Calculated properties

When Bi2 S2 Sn1 Te2 in I-4m2 is calculated with PET-MAD-S 1.6 (machine-learned potential), the volume is 29.8 Å³/atom.
We ran rigid-ion Morse (force field) on O8 Si3 Ti1 in R3m (-1.5% uniaxial deformation along [1-100]) and found that its volume is 17.4 Å³/atom.
We ran DFT-LDA on Ga2 Ge1 Sn1 Ti2 in P4mm (-0.5% uniaxial deformation along [110]) and found that its density of states within about 0.2 eV of the Fermi level is 0.644 states/eV per atom.
When SnSiGe2 in R3m (+3% biaxial strain in the (0001) plane, other dimensions held) is calculated with GGA-PBE, the density of states within about 0.2 eV of the Fermi level is 0.069 states/eV per atom, the energy relative to the unstrained cell is 18.51 meV/atom and the mean in-plane stress, positive in tension is 3.667 GPa.
We ran GGA-PBEsol on Co1 Mo3 in Immm (in the unit cell of WMo3) and found that its net moment is 0.42 μB/atom.
Experiment gives VN (Fm-3m) a volume of 8.79 Å³/atom (diffraction). We ran GGA-PBE on vanadium nitride in F-43m and found that its volume is 10.9 Å³/atom.
When Ge2 Pb1 S3 in P-3m1 is calculated with PET-MAD-S 1.6 (machine-learned potential) (remark: without LO-TO splitting), the top optical phonon is 251 cm-1.
When O3 Ti1 V1 in R3c is calculated with GGA-PBE, the theoretical band gap is 0.29 eV.
We ran SevenNet-0 (machine-learned potential) on S1 Se1 Zn2 in R3m (+1.2% uniaxial deformation along [0001]) and found that its energy relative to the unstrained cell is 0.896 meV/atom and its uniaxial stress, positive in tension is 1.093 GPa.
Experiment gives MgF2 (P42/mnm) a volume of 10.87 Å³/atom (diffraction). We ran PET-MAD-S 1.6 (machine-learned potential) on magnesium fluoride in Imma (initial space group C2/m) and found that its volume is 18.0 Å³/atom.
When Ge2 Pb1 Si1 in P3m1 (at a pressure of 6 GPa) is calculated with TPSS, the density of states at the Fermi level is 0.209 states/eV per atom and the mean Fermi velocity is 4.712 10⁵ m/s.
We ran GGA-PBE on O5 Ti1 W1 in Pmn21 and found that its lattice constant a is 3.802 Å, its lattice constant b is 3.940 Å, its lattice constant c is 12.65 Å, its density is 5.462 g/cm³, its mean distance to the nearest neighbour is 1.807 Å and its shortest distance from W to its first shell of neighbours is 1.758 Å.
We ran GGA-PBEsol on MgZn2O3 in P3m1 (+2.4% biaxial strain in the (0001) plane, other dimensions held) and found that its hole mass (harmonic mean over directions) is 0.717 m_e, its energy relative to the unstrained cell is 12.46 meV/atom and its mean in-plane stress, positive in tension is 6.925 GPa.
When unstrained KNbO3 (orthorhombic, Amm2) is measured, the density is 4.617 g/cm³. When unstrained KNbO3 (tetragonal, P4mm) is measured, a = 3.997, c = 4.064 Å (phase above 224 C). We ran r²SCAN on tetragonal perovskite potassium niobate (-0.75% uniaxial deformation along [110]) and found that its lattice constant a is 3.965 Å, its lattice constant c is 4.120 Å, its density is 4.615 g/cm³, its mean distance to the nearest neighbour is 2.089 Å, its shortest distance from K to its first shell of neighbours is 2.776 Å and its longest distance from K to its first shell of neighbours is 2.944 Å.
When nickeline (nickel arsenide) (at a pressure of 2.5 GPa) is calculated with PET-OMat-S (machine-learned potential), the lowest optical phonon at the zone centre (negative if imaginary) is 130.7 cm⁻¹.
Experimentally, Zn3TeO6 (C2/c) has a volume of 11.32 Å³/atom (293 K, diffraction). When Zn3TeO6 in R3 is calculated with GGA-PBEsol, the volume is 10.8 Å³/atom.